crystal  symmetry  lab value  theory  volume [Å³ per atom]
In2SnTe  I-42d, tetragonal  -  PET-OMAD-S (machine-learned potential)  35.7
NbIrPb  F-43m  -  PET-MAD-S 1.6 (machine-learned potential)  20.8
vacancy-ordered double perovskite Rb2TiCl6  -  volume = 27.13 Å³/atom (diffraction)  r²SCAN  27.8
InGaBi2  P-4m2  -  LDA  34.2
AgCuCdGeSe4  I-4, tetragonal  -  r²SCAN  24.7
MgZn7S6Se2  P3m1, trigonal  -  PBEsol  20.4
TlMgInCl6  P312, trigonal  -  optB88-vdW  28.4
InAl3As4  Pmm2  -  rev-vdW-DF2  24.6